Calculated properties

When In2Ga3AlAs6 (C2) is calculated with LDA, the average volume per atom is 23.9 Å^3/atom. In the lab, NiAl (Pm-3m) shows a volume of 11.96 Å³/atom (diffraction). When CsCl-type nickel monoaluminide is calculated with MACE-MPA-0 (machine-learned potential), the average volume per atom is 12.0 Å^3/atom. In experiments on BaZrO3 (Pm-3m), the volume is 14.73 Å³/atom (diffraction). When tetragonal BaZrO₃ (barium zirconate) (#140) is calculated with r2SCAN+rVV10, the average volume per atom is 14.8 Å^3/atom. When KBiS2 (R-3m) is measured, the volume is 27.18 Å³/atom (293 K, diffraction). When rhombohedral KBiS₂ (potassium bismuth sulfide) (#166) is calculated with GGA-PBEsol, the average volume per atom is 26.6 Å^3/atom. We ran SevenNet-0 (machine-learned potential) on SiGe3O8 (P-4m2) and found that its average volume per atom is 20.1 Å^3/atom. In experiments on LaAs (Fm-3m), the volume is 28.72 Å³/atom (diffraction). We ran GGA-PBE on rock-salt lanthanum arsenide and found that its average volume per atom is 29.7 Å^3/atom. We ran LDA on cubic Ca₃SnTe₄ (calcium tin telluride) (#221) and found that its average volume per atom is 30.7 Å^3/atom. When monoclinic Sn₃Ge₂Si₄C₃ (#8) is calculated with GGA-PBE, the average volume per atom is 18.6 Å^3/atom. When orthorhombic SnGeSi₂O₈ (#47) is calculated with rigid-ion Morse (force field), the average volume per atom is 9.5 Å^3/atom. We ran MACE-MPA-0 (machine-learned potential) on monoclinic Sn₃Ge₄SiC₂ (#8) and found that its average volume per atom is 20.9 Å^3/atom. When monoclinic In₃Ga₃Sb₂As₄ (#8) is calculated with PET-OMat-S (machine-learned potential), the average volume per atom is 28.8 Å^3/atom. We ran rigid-ion Morse (force field) on ilmenite-type ZnTiO3 (R-3) and found that its average volume per atom is 10.4 Å^3/atom. We ran SevenNet-0 (machine-learned potential) on Ga2Al2As3P (Fmm2) and found that its average volume per atom is 22.9 Å^3/atom. We ran PET-MAD-S 1.6 (machine-learned potential) on cubic Si₃Ge₅ (#215) and found that its average volume per atom is 21.8 Å^3/atom. We ran PET-MAD-S 1.6 (machine-learned potential) on Na3Pb2 (Cmmm) and found that its average volume per atom is 30.8 Å^3/atom. We ran GGA-PBEsol on tetragonal B₃P₂Sb (#119) and found that its average volume per atom is 13.5 Å^3/atom. We ran LDA on I-copper tungsten sulfide and found that its average volume per atom is 19.5 Å^3/atom. When cubic Zn₄Te₃S (#215) is calculated with GGA-PBE, the average volume per atom is 27.0 Å^3/atom. When rhombohedral LiBiTi₂O₆ (lithium bismuth titanium oxide) (#146) is calculated with GGA-PBEsol, the average volume per atom is 11.3 Å^3/atom. When monoclinic Mg₂GeSiN₄ (#4) is calculated with GGA-PBEsol, the average volume per atom is 11.2 Å^3/atom. In experiments on BaPbO3 (C2/m), the volume is 15.47 Å³/atom (diffraction). We ran SevenNet-0 (machine-learned potential) on cubic barium metaplumbate (#221) and found that its average volume per atom is 16.6 Å^3/atom. In the lab, Rb2S (Fm-3m) shows a volume of 37.31 Å³/atom (diffraction). We ran GGA-PBEsol on antifluorite Rb2S (Fm-3m) and found that its average volume per atom is 37.7 Å^3/atom. As measured, Ga (Cmcm) has a volume of 18.63 Å³/atom (220 K, diffraction). When rhombohedral Ga (gallium) (#166) is calculated with PET-OMat-S (machine-learned potential), the average volume per atom is 22.9 Å^3/atom. When CuPt-type Ga₂AsSb is calculated with GGA-PBEsol, the average volume per atom is 25.6 Å^3/atom.